NaGaSe₂ (#140) by HSE06+D3 → total magnetic moment per atom 0.0 μB/atom
In₂(BH₄)Br (#160) by r²SCAN → mean refractive index change per unit pressure 79.49 10⁻³ per GPa, highest photoelastic stress coefficient 164.7 per TPa, maximum acousto-optical figure of merit n⁶p²/(ρv³) for longitudinal sound waves 295.8 10⁻¹⁵ s³/kg, maximum Brillouin figure of merit n⁷p²/(ρv) 3781.5 10⁻⁹ m² s/kg
In2Se2S (R3m) by r²SCAN → minimum directional electron effective mass 0.13 m_0, heaviest principal electron mass 0.14 m_0, conduction-band density of states effective mass 0.13 m_0, splitting between the lowest and next conduction bands at the conduction band minimum 2.29 eV, smallest vertical gap to the next band up among states near the conduction band edge 2.19 eV, smallest principal effective mass of holes 0.64 m_0
NaSrSbF6 (P3) by QSGW with the vertex → bandgap E_g (QSGW + vertex) 8.70 eV, smallest direct gap in vertex-corrected quasiparticle self-consistent GW 9.15 eV
geikielite (magnesium metatitanate), temperature: 600 by Boltzmann equation in PET-MAD, on a structure that the potential relaxed and DFT didn't → off-diagonal fraction κ_OD/κ_L at 600 K (phonon Boltzmann transport, MLFF) 16 %, 4-phonon scattering normalised by total scattering for heat-transporting modes at 600 K (phonon Boltzmann equation, MLFF) 7 %, phonon mean free path at 50% cumulative lattice thermal conductivity at 600 K (BTE, machine-learning potential) 12.8 nm
NaPd₃H₂ (#123) by phonons alone in r2SCAN, at 300 K → electronic mean free path ℓ at T = 300 K calculated with r²SCAN 9.5 nm
Ga3O3(BO3) (P63/m) by r²SCAN → conduction-band density of states effective mass 0.34 m_0, minimum directional electron effective mass 0.33 m_0, heaviest principal electron mass 0.35 m_0, splitting between the lowest and next conduction bands at the conduction band minimum 2.66 eV, hole density-of-states effective mass 9.10 m_0, smallest principal effective mass of holes 4.95 m_0
RbAuCrO₄ (#63) by r2SCAN+rVV10 → average volume per atom 18 Å3/atom
KAu(SO₄)₂ (#15) by r2SCAN+rVV10 → average volume per atom 13 Å3/atom; vs expt.: volume 13.87 Å³/atom (diffraction)
Sr₂GaNbO₆ (#87), temperature: 600, bands: hse06, doping: 21 by Boltzmann transport at a constant relaxation time (r2SCAN's bands fitted to HSE06's, with spin-orbit coupling) → S (p-type, 10²¹ cm⁻³, 600 K, constant τ) 206 uV/K, conductivity mass for p-type doping of 10²¹ cm⁻³ at 600 K 1.97 m_0, N_v*K* (p = 10²¹ cm⁻³, T = 600 K) 4.1, (S²σ)_max for hole doping (CRTA, τ = 10 fs, T = 600 K) 60.9 μW/(cm K²), doping-optimized p-type power factor along the most favorable axis at 600 K for a 10 fs scattering time 76.4 μW/(cm K²), p-type PF_best/PF_worst at 600 K and the optimal doping for the best axis 1.4
LiNbO3-type zinc metastannate (#161) by HSE → heat of formation -1.6 eV/atom
RbTl3Cr2O8 (P21/m) by r2SCAN+rVV10 → ρ 6.38 g/cm³, decomposition energy (negative if stable) 3 meV/atom, cohesive energy per atom 4.44 eV/atom